MgTi5 (P-6m2), at 10 GPa
functional: optB88-vdW
atomic volume: 16.3 A^3/atom

ruthenium disulfide (#136)
functional: r²SCAN
atomic volume: 17.3 A^3/atom
experimental value: RuS2 (Pa-3): volume = 14.72 Å³/atom (diffraction)

Sc2GeSb2Te7 (#164), under biaxial strain of -1% in the (0001) plane
functional: LDA
atomic volume: 28.2 A^3/atom

MgY2B6 (#191)
functional: MS-B86bl
atomic volume: 11.5 A^3/atom

Cs2Pd2PtSe4 (#69), under biaxial strain of -0.75% in the (010) plane
functional: PBEsol
atomic volume: 28.1 A^3/atom

AgIn2PSe2 (#119)
functional: LDA
atomic volume: 26.2 A^3/atom

AuSn2Sb (R-3m), +1% biaxial strain in the (0001) plane
functional: SCAN+rVV10
atomic volume: 25.1 A^3/atom

laitakarite (Bi4Se2S)
functional: optB86b-vdW
atomic volume: 29.7 A^3/atom

GaAl3AsSb3 (#38), external pressure of 4 GPa
functional: HSE06
atomic volume: 26.1 A^3/atom

Mo6B3C (#38)
functional: r²SCAN
atomic volume: 11.2 A^3/atom

RbAgSe (#194)
functional: SCAN
atomic volume: 29.5 A^3/atom

Cd6Se3Te2S (#157)
functional: PBEsol
atomic volume: 29.4 A^3/atom